With revPBE, we obtain for TiTaO₄ (I4̄m2) (+1% uniaxial deformation along [100]) a theoretical band gap of 0.00 eV. Calculations on Fe₅CoNi₄ (P2/m) ((001) plane strained biaxially by +1%) with PBE yield a theoretical band gap of 0.00 eV. Calculations on Cs₄P₃Cl₃ (Cm) with HSE06 yield a theoretical band gap of 1.29 eV. With GW (G₀W₀@PBE), we obtain for ScInGa₂O₆ (R3) a theoretical band gap of 4.36 eV. With HSE06@PBE, we obtain for CdZn₂SSe₂ (Cm) (uniaxial [100] strain of +1%, laterally clamped) a theoretical band gap of 1.81 eV. With PBEsol, we obtain for GeSi₁₅ (Amm2) a theoretical band gap of 0.45 eV. Calculations on H₂YGaO₄ (Pm) ((001) plane strained biaxially by -2%) with HSEsol yield a theoretical band gap of 4.89 eV. Calculations on yttrium orthochromite (R3̄c) ((0001) plane strained biaxially by -1%) with PBE yield a theoretical band gap of 1.55 eV. With rSCAN, we obtain for TiNbN₂ (Pmm2) a theoretical band gap of 0.00 eV. Experimentally, In2CdS4 (Fd-3m) has a band gap of 2.28 eV (spinel, 300 K, indirect, allowed, optical). With LAK, we obtain for spinel In₂CdS₄ a theoretical band gap of 2.58 eV. When Al0.5In0.5N (alloy, wurtzite, P63mc) is measured, the optical gap is 2.56 eV (film, sputtered on sapphire, degenerate n-type 10^20-10^21 cm-3, Burstein-Moss shifted). Calculations on InAlN₂ (P3m1) with HSE06@PBE yield a theoretical band gap of 2.08 eV. Experiment gives unstrained Cd4SiS6 (monoclinic, Cc) a band gap of 2.75 eV. With HSE06+D3(BJ), we obtain for Cd₄SiS₆ (Cc) (+3.6% [010]/[100] shear strain) a theoretical band gap of 2.64 eV. Calculations on a free-standing 2D crystal of indium(II) telluride (with the lattice vectors of InSe) with HSE06 yield a theoretical band gap of 1.92 eV. Calculations on In5AlP2As4 (Pm) (-2.4% biaxial strain in the (001) plane, other dimensions held) with PBE0 yield a theoretical band gap of 1.69 eV. Measurements on InGaO3 (β-Ga2O3 type, C2/m) find a band gap of 3.3 eV (approximate). With PW91, we obtain for InGaO₃ (R3̄) a theoretical band gap of 1.48 eV. With r2SCAN+D3(BJ), we obtain for AgAl (P6̄m2) ((0001) plane strained biaxially by +1.6%) a theoretical band gap of 0.00 eV. Calculations on GeSiO₄ (Cmmm) (with the lattice vectors of SnSiO₄) with GW (G₀W₀@PBE) yield a theoretical band gap of 2.63 eV. Calculations on InBPAs (R3m) with PBE0@PBE (remark: doubtful: the step to a band edge, which was taken from another method's bands, may not hold here) yield a theoretical band gap of 1.41 eV. Calculations on VZrSe₄ (P6̄m2) with vdW-DF2 yield a theoretical band gap of 0.00 eV. Calculations on KLaBi (I4/mmm) (+2.25% shear strain between [001] and [100]) with PBE+D4 yield a theoretical band gap of 0.00 eV. Experiment gives unstrained SiC (4H, P63mc) a band gap of 3.2 eV (300 K). Calculations on 4H-SiC (P63mc) (+1.5% biaxial strain in the (0001) plane) with LDA yield a theoretical band gap of 2.11 eV. In experiments on Se (hexagonal selenium, P3121) at ambient pressure, the band gap is 1.8 eV (quoted experimental value). With PBE+D3(BJ), we obtain for trigonal elemental selenium (P3₂21) (P = 3 GPa) a theoretical band gap of 0.16 eV. In the lab, LaGaO3 (orthorhombic perovskite, Pnma) shows a band gap of 4.4 eV. Calculations on lanthanum gallium oxide (I4/mcm) with HSE06 yield a theoretical band gap of 4.91 eV. With HSE06@PBE, we obtain for Ga₅AlAs₆ (Cm) ((001) biaxial strain, ε_∥ = +1.5%, ε_⊥ = 0) (remark: doubtful: a single step from semilocal orbitals may not be sound here) a theoretical band gap of 0.70 eV.